Calculated properties

At the HSE06 hybrid DFT level, α-gallium fluoride shows a computed smallest valence-to-conduction band separation at the same k-point of 7.51 eV. Measurements on it find a band gap of 9.6 eV (rhombohedral).
According to r2SCANh, cubic perovskite potassium manganese fluoride [Pm-3m] has a computed smallest valence-to-conduction band separation at the same k-point of 4.66 eV.
According to r2SCAN0, Na2SrGeS4 [R3c] has a computed smallest valence-to-conduction band separation at the same k-point of 4.91 eV. In the lab, it shows a band gap of 3.8 eV (powder, optical absorption edge).
At the rev-vdW-DF2 level, claudetite I (arsenic(III) oxide) shows a computed smallest valence-to-conduction band separation at the same k-point of 3.89 eV. Experiment gives As2O3 (P21/c) a band gap of 4.0 eV (monoclinic).
According to HSE06 hybrid DFT, Pb3(B3O7)(NO3) [Pnma] (based on the r2SCAN crystal structure) has a computed smallest valence-to-conduction band separation at the same k-point of 4.51 eV.
According to r2SCANh, foordite (tin niobate) (based on the r2SCAN crystal structure) has a computed smallest valence-to-conduction band separation at the same k-point of 2.61 eV.
According to G0W0@r2SCAN, ScSI [Pmmn] (lattice parameters and atomic positions from r2SCAN+rVV10) has a computed smallest valence-to-conduction band separation at the same k-point of 3.47 eV.
According to HSE06 hybrid DFT, Rb3Ta2AsS11 [Cc] has a computed smallest valence-to-conduction band separation at the same k-point of 2.91 eV. Experiment gives Rb3Ta2AsS11 (Cc) an optical gap of 2.21 eV (powder, electronic absorption spectroscopy).
According to PBE0, ceria (CeO2) [Fm-3m] has a computed smallest valence-to-conduction band separation at the same k-point of 4.55 eV. As measured, it has a smallest direct gap of 3.27 eV (cubic fluorite, powder, UV-vis absorption).
At the r2SCANh level, rock-salt barium telluride [Fm-3m] (lattice parameters and atomic positions from r2SCAN+rVV10) shows a computed smallest valence-to-conduction band separation at the same k-point of 2.83 eV.
According to LC-ωPBE, beta-gallium(III) selenide [Cc] (based on the r2SCAN crystal structure) has a computed smallest valence-to-conduction band separation at the same k-point of 6.71 eV. In the lab, it shows a band gap of 1.98 eV (β, 300 K, electrical).
According to DFT (PBE), rock-salt rubidium chloride has a computed smallest valence-to-conduction band separation at the same k-point of 4.83 eV. In experiments on RbCl (Fm-3m), the band gap is 8.2 eV (rocksalt, 80 K, direct, Γ15(3/2)-Γ1 interband threshold, optical absorption).
At the rVV10 level, Ba2GaSe4 [P2_1/c] shows a computed smallest valence-to-conduction band separation at the same k-point of 0.86 eV. When it is measured, the band gap is 1.63 eV (UV/vis/NIR diffuse reflectance).
At the BLYP level, Sr-åkermanite (strontium magnesium disilicate) [P-42_1m] shows a computed smallest valence-to-conduction band separation at the same k-point of 4.80 eV.
According to PBEsol-1/2, zinc-blende cadmium telluride [F-43m] (lattice parameters and atomic positions from r2SCAN+rVV10) has a computed smallest valence-to-conduction band separation at the same k-point of 1.89 eV. Experimentally, it has a band gap of 1.4 eV (p-type electrode).
At the r2SCANh level, barium copper sulfur fluoride [P4/nmm] (based on the r2SCAN crystal structure) shows a computed smallest valence-to-conduction band separation at the same k-point of 2.58 eV. In experiments on it, the band gap is 3.2 eV (298 K, bulk sample, undoped).
According to r2SCAN+D4, trigonal magnesium bismuthide has a computed smallest valence-to-conduction band separation at the same k-point of 0.47 eV.
At the r2SCAN0 level, lacunar spinel GaV4Se8 [F-43m] shows a computed smallest valence-to-conduction band separation at the same k-point of 1.80 eV. In the lab, it shows a band gap of 0.17 eV (cubic lacunar spinel, single crystal, 300 K, infrared reflectivity).
According to PBEsol-1/2, thallium lead iodide [Cmcm] (lattice parameters and atomic positions from r2SCAN+rVV10) has a computed smallest valence-to-conduction band separation at the same k-point of 3.33 eV. When it is measured, the band gap is 2.17 eV (single crystal, UV-vis-IR absorption spectroscopy).
At the an optimally tuned hybrid with spin-orbit coupling level, Cs2CuNbSe4 [Fddd] (on the r2SCAN+rVV10 structure) shows a computed smallest valence-to-conduction band separation at the same k-point of 3.57 eV.
At the DFT (PBE) level, α-tin monoxide shows a computed smallest valence-to-conduction band separation at the same k-point of 1.94 eV. As measured, SnO (P4/nmm) has a smallest direct gap of 2.27 eV.
At the PBE0 level, rhombohedral perovskite cesium germanium triiodide (lattice parameters and atomic positions from r2SCAN+rVV10) shows a computed smallest valence-to-conduction band separation at the same k-point of 1.56 eV. Experimentally, it has a band gap of 1.6 eV.
At the DFT (PBE) level, gadolinium orthoferrite perovskite shows a computed smallest valence-to-conduction band separation at the same k-point of 0.61 eV. As measured, GdFeO3 (Pnma) has a band gap of 2.18 eV (powder, UV-vis diffuse reflectance).
At the r2SCAN0 level, 9R-barium ruthenate [R-3m] shows a computed smallest valence-to-conduction band separation at the same k-point of 2.13 eV.
According to HSE06+D3, magnesiochromite (magnesium chromite) has a computed smallest valence-to-conduction band separation at the same k-point of 4.79 eV. As measured, MgCr2O4 (Fd-3m) has a band gap of 2.98 eV (nanostructure).
At the HISS level, olivine-type Mg2GeSe4 (based on the r2SCAN crystal structure) shows a computed smallest valence-to-conduction band separation at the same k-point of 2.93 eV. As measured, it has a band gap of 2.02 eV (orthorhombic, single crystal).
According to DFT (PBE), cubic perovskite TlMnCl3 [Pm-3m] has a computed smallest valence-to-conduction band separation at the same k-point of 2.54 eV.
At the B3LYP level, beta-uranium(VI) oxide [P2_1] shows a computed smallest valence-to-conduction band separation at the same k-point of 3.54 eV. When it is measured, the band gap is 2.17 eV (experimental value quoted from Idriss).
According to r2SCANh, lead(II,IV) oxide [P4_2/mbc] (based on the r2SCAN crystal structure) has a computed smallest valence-to-conduction band separation at the same k-point of 2.18 eV.
At the rVV10 level, NaMgF3 [Pnma] shows a computed smallest valence-to-conduction band separation at the same k-point of 6.65 eV.
According to B3LYP, Ca3WO6 [P21/c] has a computed smallest valence-to-conduction band separation at the same k-point of 5.20 eV.
According to PBE0, Bi3(TeO6)(BO3) [P6_3] has a computed smallest valence-to-conduction band separation at the same k-point of 4.94 eV.